{"compound": "monoclinic In2AlP3", "space_group": "C2/m", "method": "PET-OMAD-S (machine-learned potential)", "energy of formation [eV per atom]": -0.1}
{"compound": "orthorhombic ZnSiSbP", "space_group": "I212121", "method": "PBEsol", "lowest optical phonon at the zone centre (negative if imaginary) [cm⁻¹]": 70.47}
{"compound": "trigonal ZrTi2Se6", "space_group": "P-31m", "method": "r2SCAN+D3(BJ)", "energy of formation [eV per atom]": -1.4}
{"compound": "BaLa2Nb2O9", "space_group": "I4/mmm", "system": "+1% uniaxial strain along [100]", "method": "HSE06", "calculated smallest direct gap [eV]": 3.178, "energy relative to the unstrained cell [meV/atom]": 1.100, "uniaxial stress, positive in tension [GPa]": 2.626}
{"compound": "tetragonal BaCaMnO4", "space_group": "I4mm", "system": "uniaxial [001] strain of +1%", "method": "r2SCAN", "remark": "doubtful", "hole mass (harmonic mean over directions) [m_e]": 1.357}
{"compound": "Sc6Zn6SnGe2", "space_group": "C2/m", "method": "SevenNet-l3i5 (machine-learned potential)", "lowest optical phonon at the zone centre (negative if imaginary) [cm⁻¹]": 39.63}
{"compound": "rhombohedral Y3AlTe6", "space_group": "R-3", "method": "HSEsol", "calculated band gap [eV]": 1.0}
{"compound": "α-Sr2VO4", "system": "-0.75% isotropic strain within the (001) plane", "method": "mBEEF", "density of states within about 0.2 eV of the Fermi level [states/eV per atom]": 0.243, "spin polarisation near the Fermi level [%]": 99.51, "largest spin moment on one atom [μB]": 1.053}
{"compound": "Hf4TiSe8Te2", "space_group": "P3m1", "method": "rev-vdW-DF2", "density of states within about 0.4 eV of the Fermi level [states/eV per atom]": 0.287}
{"compound": "rhombohedral Bi3SbTe6", "space_group": "R3m", "method": "HSE06", "calculated band gap [eV]": 0.7}
{"compound": "monoclinic Fe3Au8", "space_group": "C2/m", "method": "PBEsol", "density of states within about 0.4 eV of the Fermi level [states/eV per atom]": 0.845, "spin polarisation near the Fermi level [%]": -66.29, "shear modulus (Hill average) [GPa]": 35.36, "Young's modulus (Hill average) [GPa]": 99.25, "largest spin moment on one atom [μB]": 3.143, "Poisson's ratio (Hill average)": 0.403}
{"compound": "monoclinic Sb4S2Se3Te", "space_group": "Pm", "method": "r2SCAN+D3(BJ)", "hole mass (harmonic mean over directions) [m_e]": 0.686, "median energy of the optical transitions [eV]": 2.409}
{"compound": "cubic ReRuFeAl", "space_group": "F-43m", "method": "MACE-MPA-0 (machine-learned potential)", "lowest optical phonon at the zone centre (negative if imaginary) [cm⁻¹]": 116.4}
{"compound": "VO2(R)", "system": "uniaxial [110] strain of -1.5%", "method": "r2SCAN", "lattice constant a [Å]": 4.510, "lattice constant c [Å]": 2.851, "density [g/cm³]": 4.751, "mean distance to the nearest neighbour [Å]": 1.907, "shortest distance from O to its first shell of neighbours [Å]": 1.900, "longest distance from O to its first shell of neighbours [Å]": 1.928, "observed": "unstrained VO2 (rutile, P42/mnm): a = 4.54 Å (X-ray diffraction); unstrained VO2 (tetragonal, P42/mnm): density 4.65 g/cm³ (theoretical density)"}
{"compound": "monoclinic Na4Ba2SrCaBi4", "space_group": "C2/m", "method": "HSE06", "volume [Å³ per atom]": 34}
{"compound": "SeO2", "space_group": "P1", "method": "optB88-vdW", "bulk modulus [GPa]": 26}
{"compound": "Co2B", "space_group": "I4/mcm", "method": "PET-OMat-S (machine-learned potential)", "volume [Å³ per atom]": 9, "observed": "volume 8.85 Å³/atom (diffraction)"}
{"compound": "tetragonal ordered BaMg0.75Zn0.25", "space_group": "P4/mmm", "system": "+1.2% isotropic strain within the (001) plane", "method": "r2SCAN", "density of states within about 0.2 eV of the Fermi level [states/eV per atom]": 0.805, "energy relative to the unstrained cell [meV/atom]": 0.798, "mean in-plane stress, positive in tension [GPa]": 0.258}
{"compound": "trigonal TiZr3Se6Te2", "space_group": "P3m1", "system": "under 4.5 GPa", "method": "rev-vdW-DF2", "calculated band gap [eV]": 0.0}
{"compound": "hexagonal V3AlN2", "space_group": "P63/mmc", "method": "SevenNet-l3i5 (machine-learned potential)", "volume [Å³ per atom]": 11}
{"compound": "HfSnPt2S8", "space_group": "P2/m", "method": "LDA", "calculated band gap [eV]": 0.8}
{"compound": "cubic BaSrCoVO6", "space_group": "F-43m", "method": "TM", "energy of formation [eV per atom]": -2.4}
{"compound": "orthorhombic Cu2InBSe4", "space_group": "Ama2", "method": "PET-OMat-S (machine-learned potential)", "energy of formation [eV per atom]": -0.2}
{"compound": "monoclinic C16H24Br4CuN2", "space_group": "C2", "system": "at the lattice parameters of C16H24Cl4CuN2", "method": "TPSSh", "net moment [μB per atom]": 0.0}